At the LDA level, tetragonal C2Co3Fe3Mg2 (space group P4mm, tetragonal) (+0.5% uniaxial deformation along [110]) shows a density of states within about 0.2 eV of the Fermi level of 0.813 states/eV per atom, a spin polarisation near the Fermi level of -60.89 % and a largest spin moment on one atom of 1.362 μB.

At the r²SCAN level, trigonal Bi3GaGeSe7 (space group P3m1, trigonal) shows a calculated band gap of 0.4 eV.

At the PBE+U level, trigonal Cs2Mn2O7Pb2 (space group P-3m1, trigonal) shows a magnetic moment of 0.5 μB per atom.

According to GGA-PBE, Lu2O2S (space group P-3m1) has a density of 8.725 g/cm³, a mean distance to the nearest neighbour of 2.351 Å, a lattice constant a of 3.733 Å, a lattice constant c of 6.529 Å and a mean distance from the Lu site to its 4 nearest neighbours of 2.241 Å. As measured, Lu2O2S (P-3m1) has a density of 8.9 g/cm³ and a = 3.708 Å (powder XRD).

According to HSE06@PBE, GeSnO2 (space group P21/m) has a calculated smallest direct gap of 2.882 eV.

At the GFN1-xTB (tight binding) level, InAl3As4 (space group P-4m2) (on the lattice of GaAl3As4) (remark: without LO-TO splitting) shows a highest zone-center phonon of 375 cm⁻¹.

At the GGA-PBEsol level, willemite-II N4Si3 (space group I-43d, cubic) (-1.5% isotropic strain within the (001) plane) shows a static dielectric constant of 10. As measured, unstrained N4Si3 (amorphous) has a static permittivity of 7 (low-frequency).

At the PBE0@PBE level, monoclinic As2Ga2Sr (space group P2_1/c, monoclinic) shows a calculated smallest direct gap of 2.539 eV.

According to GGA-PBEsol, monoclinic AlB2GaN4 (space group Cm, monoclinic) (-1.2% isotropic strain within the (001) plane) has a lattice constant a of 10.38 Å, a lattice constant b of 2.793 Å, a lattice constant c of 5.023 Å, a density of 4.459 g/cm³, a mean distance to the nearest neighbour of 1.658 Å and a shortest distance from N to its first shell of neighbours of 1.519 Å.

At the MACE-MPA-0 (machine-learned potential) level, tetragonal CrHfN3Zr (space group I4mm, tetragonal) (remark: without LO-TO splitting) shows a highest zone-center phonon of 582 cm⁻¹.

At the r²SCAN level, t-HfO2 (remark: doubtful: two programs disagree under PBEsol) shows a lowest optical phonon at the zone centre (negative if imaginary) of 59.74 cm⁻¹.

At the TPSS level, trigonal Ag2AlCo (space group P3m1, trigonal) (P = 15 GPa) shows a density of states within about 0.2 eV of the Fermi level of 0.536 states/eV per atom, a mean Fermi velocity of 4.465 10⁵ m/s, a spin polarisation near the Fermi level of -32.10 % and a largest spin moment on one atom of 1.121 μB.

According to HSE06@PBE, monoclinic GeSb4Se8Sn (space group Cm, monoclinic) has a calculated smallest direct gap of 0.506 eV.

According to r2SCAN+rVV10, trigonal HfTe2 (space group P-3m1, trigonal) has a density of states within about 0.2 eV of the Fermi level of 0.148 states/eV per atom.

At the SevenNet-l3i5 (machine-learned potential) level, LiFeS2 (space group C2/m) shows a volume of 14 Å³ per atom.

At the LDA level, trigonal BrIPb (space group P3m1, trigonal) (-0.8% isotropic strain within the (0001) plane) shows a volume of 34 Å³ per atom.

At the GGA-PBEsol level, hexagonal Mo3N4Nb (space group P-6m2, hexagonal) shows a density of states at the Fermi level of 0.326 states/eV per atom, a shear modulus (Hill average) of 235.1 GPa, a Young's modulus (Hill average) of 581.7 GPa, an elastic constant C11 of 629.5 GPa, an elastic constant C12 of 204.2 GPa and an elastic constant C13 of 222.7 GPa.

At the SevenNet-0 (machine-learned potential) level, rhombohedral Li2NbS6Ta (space group R3, rhombohedral) shows a lowest optical phonon at the zone centre (negative if imaginary) of 60.64 cm⁻¹.

According to r²SCAN, cubic AlLaO3 (+3% uniaxial deformation along [110]) has a density of 6.426 g/cm³, a mean distance to the nearest neighbour of 2.052 Å, a shortest distance from La to its first shell of neighbours of 2.673 Å, a longest distance from La to its first shell of neighbours of 2.758 Å and a mean transverse strain of -0.599 %. Measurements on unstrained AlLaO3 (perovskite, R-3c) find a density of 6.532 g/cm³ (from unit-cell volume).

At the PET-MAD-S 1.6 (machine-learned potential) level, trigonal AgBr2K (space group P-3m1, trigonal) shows an elastic constant C44 of 9.39 GPa, a Poisson's ratio (Hill average) of 0.351, a longitudinal speed of sound in a polycrystal of 2.951 km/s, a transverse speed of sound in a polycrystal of 1.414 km/s and an elastic Debye temperature of 153.5 K.

According to mBJ, trigonal Mg3O8Zn5 (space group P3m1, trigonal) (+3% uniaxial deformation along [1-100]) has a calculated smallest direct gap of 2.856 eV.

According to AM05, monoclinic AgW3 (space group P2/m, monoclinic) (+1% isotropic strain within the (010) plane) has a calculated band gap of 0.0 eV.

At the GGA-PBE level, a 2D sheet of ReSeTe (remark: doubtful) shows a work function of 4.1 eV.

According to GGA-PBE, tetragonal BrCLiSr2 (space group P4/mmm, tetragonal) has a density of 3.603 g/cm³, a mean distance to the nearest neighbour of 2.627 Å, a lattice constant a of 5.487 Å, a lattice constant c of 4.197 Å and a mean distance from the Li site to its 2 nearest neighbours of 2.098 Å.